{"formula": "Al2Ni9Si", "sg": "P4/mmm", "case": "at 3 GPa", "xc": "TM", "volume [Å3/atom]": 11}
{"formula": "Ta2GeSeTe", "sg": "P3m1", "xc": "DFT-LDA", "volume [Å3/atom]": 21}
{"formula": "MoCuO4-III", "sg": "P-1", "case": "(001) biaxial strain, ε = -2%", "xc": "r2SCAN meta-GGA", "volume [Å3/atom]": 11, "lab value": "unstrained MoCuO4 (P-1): volume 11.13 Å³/atom (diffraction)"}
{"formula": "RuPd3Co4", "sg": "Immm", "xc": "MACE-MPA-0 (machine-learned potential)", "volume [Å3/atom]": 13}
{"formula": "HBr phase III", "sg": "Cmc21", "case": "(001) biaxial strain, ε = +1.2%", "xc": "r2SCAN+D3(BJ)", "remark": "doubtful", "volume [Å3/atom]": 22, "lab value": "unstrained HBr (Cmc21): volume 23.36 Å³/atom (diffraction)"}
{"formula": "InGa2B2P5", "sg": "R3m", "xc": "DFT (PBEsol)", "volume [Å3/atom]": 17}
{"formula": "La3In2Ga", "sg": "P-3m1", "case": "+1.6% biaxial strain in the (11-20) plane", "xc": "r2SCAN+rVV10", "volume [Å3/atom]": 30}
{"formula": "C18H10Cl2O2S2", "sg": "P-1", "case": "ε_[100] = +1.5%, uniaxial", "xc": "HSE06+D3", "volume [Å3/atom]": 12, "lab value": "unstrained C18H10Cl2O2S2 (P-1): volume 11.20 Å³/atom (130 K, diffraction)"}
{"formula": "FeAuPdMn", "sg": "I-4m2", "xc": "DFT (PBEsol)", "volume [Å3/atom]": 14}
{"formula": "CuAuBr6", "sg": "R-3", "case": "(0001) biaxial strain, ε = -1%", "xc": "DFT (PBEsol)", "volume [Å3/atom]": 26}
{"formula": "AlGaO3", "sg": "C2/c", "xc": "PET-OMAD-S (machine-learned potential)", "volume [Å3/atom]": 10}
{"formula": "Pb6SiO8", "sg": "F-43m", "xc": "MACE-MPA-0 (machine-learned potential)", "volume [Å3/atom]": 21}
{"formula": "Ni2TaAl", "sg": "P4/mmm", "xc": "PET-OMat-S (machine-learned potential)", "volume [Å3/atom]": 13}
{"formula": "ζ-Nb2O5", "xc": "DFT (PBEsol)", "volume [Å3/atom]": 12, "lab value": "volume 11.91 Å³/atom (diffraction)"}
{"formula": "Pd3Pt2Si4", "sg": "P3m1", "xc": "HSE06 hybrid DFT", "volume [Å3/atom]": 16}
{"formula": "C11H24Cl6Ga2Te2", "sg": "P-1", "xc": "r2SCAN+D3(BJ)", "volume [Å3/atom]": 13}